According to AM05, Mo1 Rb4 S4 (space group P-43m) has an average volume per atom of 34 Å³ per atom. At the AM05 level, Ag3 In5 (space group Pmmm) shows an average volume per atom of 21 Å³ per atom. According to DFT (PBEsol), Al6 As3 In2 Sb5 (space group P3m1) has an average volume per atom of 28 Å³ per atom. According to DFT (r2SCAN), orthorhombic barium silicide ((010) in-plane biaxial strain of -0.75%) has an average volume per atom of 29 Å³ per atom. In experiments on unstrained BaSi2 (Pnma), the volume is 29.03 Å³/atom (diffraction). According to DFT (PBEsol), cesium thallium trichloride (space group Pm-3m) has an average volume per atom of 32 Å³ per atom. According to DFT (PBEsol), rubidium hexafluorotantalate(V) (space group R-3m) has an average volume per atom of 18 Å³ per atom. According to vdW-DF2, Hf1 Pt1 Se8 Sn2 (space group P2/m) has an average volume per atom of 29 Å³ per atom. At the PET-OMat-S (machine-learned potential) level, Co6 Pd1 Rh1 (space group P-6m2) shows an average volume per atom of 12 Å³ per atom.